When BiSbO4 (P21/c) ((001) in-plane biaxial strain of -4.5%) is calculated with HSE06@PBE, the calculated band gap is 2.86 eV. When Ga3AlO6 (Cm) ((010) in-plane biaxial strain of -1.5%) is calculated with PBEsol, the calculated band gap is 2.88 eV. Measurements on Al0.5Ga1.5O3 (alloy, monoclinic beta, C2/m) find a band gap of 5.15 eV (film, XPS energy loss onset). We ran HSEsol on InSbSTe2 (R3m) and found that its calculated band gap is 0.00 eV. We ran mBJ on Sn3SiO8 (R-3) (uniaxially strained by +1% along [11-20]) and found that its calculated band gap is 2.61 eV. When rhombohedral KNbO3 (R3m) (-0.8% uniaxial strain along [11-20]) is calculated with HSE06@PBE, the calculated band gap is 4.09 eV. We ran HSE06@PBE on In3GaSe3S (P3m1) ((0001) in-plane biaxial strain of +1.2%) and found that its calculated band gap is 0.76 eV. When Ni2AgSn (F-43m) is calculated with r2SCAN, the calculated band gap is 0.00 eV. We ran LDA on Ir3Ag (Cmmm) and found that its calculated band gap is 0.00 eV. We ran HSE06@PBE on Sn4S5Se3 (Cm) (Cm-ordered, unlike-pair fraction 50%) and found that its calculated band gap is 1.24 eV. In experiments on SnS1.25Se0.75 (alloy, P-3m1), the optical gap is 1.71 eV (300 K, piezoreflectance). We ran PBE on V13Ni3 (P4/mmm) and found that its calculated band gap is 0.00 eV. We ran HSE06 on Pb3SSe2 (Immm) and found that its calculated band gap is 0.64 eV. When SnGe3Se4 (Pm) ((001) in-plane biaxial strain of +1.5%) is calculated with GW (G₀W₀@PBE), the calculated band gap is 1.06 eV. When InGaAl2P4 (Cm) is calculated with HSE06@PBE, the calculated band gap is 2.16 eV. When cubic PbZrO3 (Pm-3m) is calculated with r2SCAN, the calculated band gap is 2.85 eV. When Cd2Al3GaS8 (C2) (+1.5% biaxial strain in the (010) plane) is calculated with r2SCAN, the calculated band gap is 2.99 eV. We ran PBEsol on Si4C3Ge (Cm) (-4.5% uniaxial strain along [100], other dimensions held) and found that its calculated band gap is 0.00 eV. When Nb2VN3 (Immm) is calculated with BLYP, the calculated band gap is 0.00 eV. When Cu3VO4 (I-42m) (at 6 GPa) is calculated with PBE, the calculated band gap is 0.19 eV. When Cu3VO4 (I-42m) is measured, the optical gap is 1.17 eV (roughly, at an unstated temperature, by diffuse reflectance, on a powder). We ran PBE+D3(BJ) on Ga2NP (P3m1) (in the unit cell of Al2NP) and found that its calculated band gap is 0.00 eV. When K2TaNbO6 (P4/mmm) is calculated with HSE06@PBE, the calculated band gap is 3.49 eV. Experiment gives KTa0.5Nb0.5O3 (alloy) a band gap of 3.6 eV. We ran HSE06@PBE on MgSiN2 (R3m) ((0001) in-plane biaxial strain of +3%) and found that its calculated band gap is 2.46 eV. Experiment gives unstrained MgSiN2 (Pna21) a band gap of 5.6 eV (X-ray emission and absorption). When Sn3Ge3As8 (R3) is calculated with PBE (remark: doubtful: the gap is so narrow that the bands may be crossed or inverted), the calculated band gap is 0.04 eV. We ran GLLB-SC on SiO2 (P6222) ((10-10) in-plane biaxial strain of +1.6%) and found that its calculated band gap is 9.41 eV. Experiment gives unstrained SiO2 (phase not stated) a band gap of 9.0 eV (indirect). We ran PBE+D3(BJ) on MgZn3O4 (P-4m2) (uniaxially strained by +4.5% along [110]) and found that its calculated band gap is 1.20 eV. In experiments on MgZn3O4 (alloy, P63mc), the band gap is 3.83 eV (film, optical absorption). We ran HSE06@PBE on BaHfN2 (R3m) ((0001) in-plane biaxial strain of +2.4%) and found that its calculated band gap is 2.44 eV. In experiments on unstrained BaHfN2 (P4/nmm), the band gap is 2.17 eV (polycrystal, optical absorption edge). We ran LDA on K5SnAs3 (P21/c) (-0.5% biaxial strain in the (001) plane) and found that its calculated band gap is 0.56 eV. When MgZnO2 (Pmc21) (uniaxially strained by +2% along [100]) is calculated with AM05, the calculated band gap is 2.05 eV. Measurements on Mg0.5Zn0.5O (alloy) find a band gap of 4.5 eV (film). When Si3Ge3P8 (Pm) is calculated with PBE, the calculated band gap is 0.00 eV. We ran B3LYP on ZnSiN2 (P3m1) ((0001) in-plane biaxial strain of -1.2%) and found that its calculated band gap is 2.45 eV. We ran optB88-vdW on SnTi3C2Ge2 (P3m1) and found that its calculated band gap is 0.00 eV. When RbO (F-43m) is calculated with rSCAN, the calculated band gap is 0.00 eV. When ScGaAl2N4 (Cm) (uniaxially strained by -4.5% along [010]) is calculated with HSE06, the calculated band gap is 4.16 eV.